Within r²SCAN, CuCdGaS3 (Cm) is found to have a ρ of 4.58 g/cc, a ΔE vs. competing phases of 28 meV per atom and an E_coh of 3.49 eV atom⁻¹.

Within r2SCAN+rVV10, the (100) surface of C4N4S3 (Pbcn) is found to have a surface energy γ of 0.14 J/m².

Within r²SCAN, EuNi2Ga3 (Cmcm) is found to have an E_form of -0.55 eV atom⁻¹.

Zr6Rh7Al16 (Fm-3m) was studied in r²SCAN, where its magnetization M equals 0.08 μ_B/atom.

Within r2SCAN+rVV10, SnAsSe (C2/m) is found to have a ρ of 5.38 g/cc, a ΔE vs. competing phases of 109 meV per atom and an E_coh of 3.29 eV atom⁻¹.

Ni2AlO4 (Fd-3m) was studied in r²SCAN, where its average volume per atom equals 9.5 A^3/atom.

Within AMSET (on r2SCAN's bands), Mg4ZnSe5 (R3m) is found to have an electron mobility μn in the solar cell of 190.1 cm² V⁻¹ s⁻¹ and a μh in the photovoltaic cell of 17.7 cm² V⁻¹ s⁻¹.

TlTb4Te3 (P2/c) (U: 5, valence: 3) was studied in r2SCAN+U, with Tb³⁺ and U = 5 eV, where its position of the highest occupied 4f level (r2SCAN+U) equals -4.8 eV and its bottom of the unoccupied 4f states (r2SCAN+U) equals 1.3 eV.

Within r²SCAN, Co2VAl (Fm-3m) is found to have a ρ of 6.95 g/cc, a ΔE vs. competing phases of -81 meV per atom, an E_coh of 4.87 eV atom⁻¹ and a D(EF) of 0.28 per eV per atom.

MnNi3Ge2 (P21/m) was studied in r²SCAN, where its bulk modulus B equals 143 GPa.

Within r²SCAN, the (111) surface of Ta3Sn (Pm-3n) is found to have a vacuum work function of 4.10 eV.

Within r²SCAN, Cs2S2 (Immm) is found to have a rigidity modulus of 4 GPa and a tensile modulus of 10 GPa.

NiIr2Se4 (C2/m) was studied in r²SCAN, where its highest magnetic moment on any atom equals 1.16 μB, its net magnetization equals 0.00 T, its absolute value of the spin polarization at EF equals 0.00 % and its E(lowest non-FM order) − E(FM) equals -16 meV per magnetic atom.

Within r2SCANh, MgV2O5 (Cmcm) is found to have an electronic band gap (r2SCANh hybrid meta-GGA) of 3.07 eV and a minimum direct gap minus fundamental gap from r2SCANh of 0.03 eV.

ZrOTe (P4/nmm) was studied in diffusion Monte Carlo on cohesion (with LDA's fixed nodes), where its cohesive energy E_coh from diffusion quantum Monte Carlo equals 6.149 eV atom⁻¹.

Within r2SCAN+rVV10, the (101) face of MgZn2Te3 (Cc) is found to have a surface energy γ of 0.44 J/m².

Within r²SCAN, Mg2Si2As3P (C2) is found to have a ρ of 3.29 g/cc, a ΔE vs. competing phases of 2 meV per atom and an E_coh of 3.54 eV atom⁻¹.

The (100) surface of CaSnF6 (Fm-3m) was studied in r²SCAN, where its ionization potential (IP) equals 9.68 eV.

In the lab, TlInTe2 (I4/mcm) shows a volume of 32.38 Å³/atom (diffraction). TlSe-type TlInTe2 (I4/mcm) was studied in HSE06+D3, where its average volume per atom equals 30.7 A^3/atom.

Within r2SCAN+rVV10, the (001) face of Ra2GeS4 (Pnma) is found to have a surface energy γ of 0.37 J/m².

Mg3NiO4 (R-3m) (start: r²SCAN) was studied in DFT (r2SCAN), where its starting DFT (r2SCAN) gap for G0W0 equals 2.98 eV.

Within the RPA on formation and cohesion (on r2SCAN's orbitals), MnFe2Ga3 (Cmmm) is found to have a RPA atomization energy per atom of 3.37 eV atom⁻¹.

Within r²SCAN, Sc3MgCo8 (R3m) is found to have a calculated band gap of 0.00 eV.

Ho4InSe2 (Cmcm) was studied in r2SCAN+rVV10 (remark: 4f moments left out), where its magnetization M equals 0.00 μ_B/atom.